Calculated properties

formula	space group	system	method	remark	result	measured
RbOH	Cmcm	+2% biaxial strain in the (001) plane, other dimensions held	PBE	-	calculated band gap 2.76 eV	-
Pb3Hf2SnO9	Cm	-	r2SCAN	-	ΔHf -2.45 eV atom⁻¹	-
BGaP2	P3m1	-	PBEsol	-	lattice parameter along the a axis 3.488 Å; c-axis lattice parameter 5.907 Å; ρ 3.801 g cm⁻³; average nearest-neighbor distance ⟨dNN⟩ 2.074 Å; d_min(P–first shell) 1.974 Å; longest P bond length in the first coordination shell 2.332 Å	-
CuSScSe	Pmm2	-	PET-MAD-S 1.6 (machine-learned potential)	-	lowest zone-center optical phonon frequency (negative if imaginary) 56.98 cm⁻¹	-
Ti4CoNi3Si4	Pm	+2% biaxial strain in the (001) plane	LDA	-	cell volume per atom 12.7 Å^3/atom	-
Co2Fe3LiO8	R3m	-	r2SCAN	-	magnetic moment 0.79 Bohr magnetons per atom	-
Br2HgP2Y2	R3m	-	PBE	-	cell volume per atom 30.3 Å^3/atom	-
Al3As2P	Imm2	-1.5% uniaxial strain along [010], other dimensions held	PBE+D3	-	hole effective mass mh* harmonically averaged over directions 0.277 mₑ	-
Ag2InSn	P-6m2	-1.5% uniaxial strain along [0001]	PBEsol	-	calculated band gap 0.00 eV	-
ordered Sb2Se0.5Te2.5	P1	+0.5% biaxial strain in the (010) plane	HSE06	-	calculated lowest direct bandgap 0.386 eV	-
K2Mg3Ga3	R3m	+1.12% shear strain between [11-20] and [1-100]	PET-OMat-S (machine-learned potential)	-	strain energy Es 0.057 meV per atom; shear component of the stress tensor 0.061 GPa	-
CaO3Ti	R3m	-	r2SCAN	-	ρ 3.902 g cm⁻³; average nearest-neighbor distance ⟨dNN⟩ 1.982 Å; lattice parameter along the a axis 5.443 Å; c-axis lattice parameter 6.763 Å; shortest Ti nearest-neighbor distance 1.860 Å	CaO3Ti (orthorhombic, Pnma): density 4.1 g/cm³
ordered W0.25Mo0.75	P4/mmm	+0.75% biaxial strain in the (001) plane	PBEsol	-	out-of-plane strain ε⊥ for the (001) orientation -0.534 %	-
FeIrNi	Imm2	-	MACE-MPA-0 (machine-learned potential)	not the ground state	cell volume per atom 12.5 Å^3/atom	-
ZrWGe	Ima2	on the lattice of ZrWSi	RPBE	-	electronic density of states near the Fermi level (within about 0.2 eV) 0.580 states/eV per atom	-
ordered Al0.75Ga0.25N	Pm	-	PET-MAD-S 1.6 (machine-learned potential)	-	lowest zone-center optical phonon frequency (negative if imaginary) 180.1 cm⁻¹	-
As6GaIn6P	R3m	-	PET-OMat-S (machine-learned potential)	-	cell volume per atom 28.4 Å^3/atom	-
Co4NiSi4V3	Pm	-2.4% biaxial strain in the (001) plane	WC	-	calculated band gap 0.00 eV	-
cubic O3SrTi	-	+2% biaxial strain in the (110) plane, other dimensions held	PBE	-	lowest zone-center optical phonon frequency (negative if imaginary) -224.2 cm⁻¹; average electronic part of the relative permittivity 6.436; direction-averaged n(0) 2.537	unstrained O3SrTi (Pm-3m): electronic permittivity 5.8 (powder, infrared reflectivity fit), refractive index 2.417 (at 580 nm)
2H-CSi	-	-	WC	-	me* 0.35 mₑ	CSi (phase not stated): electron mass 0.6 m_e
In5GaN6	R3	-	GFN1-xTB (tight binding)	without LO-TO splitting	maximum zone-center phonon frequency (no LO-TO splitting) 437 cm⁻¹	-
CoSiV	F-43m	-3% biaxial strain in the (001) plane, other dimensions held	PBEsol	doubtful	total (electronic + ionic) dielectric constant 40.0	-
γ′-Ni3Al	Pm-3m	-	LDA	-	ΔHf -0.49 eV atom⁻¹	formation enthalpy -36.6 kcal/mol, or -0.397 eV/atom (L1_2)
ordered Li0.75Na0.25	Fm-3m	-	LDA	-	elastic constant C44 10.98 GPa; Poisson's ratio (Voigt–Reuss–Hill average) 0.354	-
Br2InP2V	P-6m2	-1% biaxial strain in the (0001) plane	PBE+D3(BJ)	-	cell volume per atom 22.4 Å^3/atom	-
HfMoN2	P-6m2	-	WC	-	electronic density of states near the Fermi level (within about 0.2 eV) 0.617 states/eV per atom; avg. Fermi velocity vF 2.920 10⁵ m/s	-
H2SiTe	P4/mmm	-	SCAN	-	calculated band gap 0.00 eV	-
AgFeO3Sr	P2/m	-	PBEsol	-	ΔHf -1.49 eV atom⁻¹	-
Ge2SbScSe5	P3m1	-	rVV10	-	ρ 5.189 g cm⁻³; average nearest-neighbor distance ⟨dNN⟩ 2.775 Å; lattice parameter along the a axis 4.022 Å; c-axis lattice parameter 16.15 Å; first-shell ⟨d⟩ at the Se site 2.833 Å	-
PdSn	P63/mmc	-	r2SCAN	-	lowest zone-center optical phonon frequency (negative if imaginary) 105.1 cm⁻¹	-
Sb2SiSr	P3m1	-	MACE-MPA-0 (machine-learned potential)	doubtful: it relaxed to a cell whose proportions differ from the given one's by over 8%	lowest zone-center optical phonon frequency (negative if imaginary) 12.22 cm⁻¹	-
Hf2N3Ti	C2/c	-	r2SCAN	-	calculated band gap 0.00 eV	-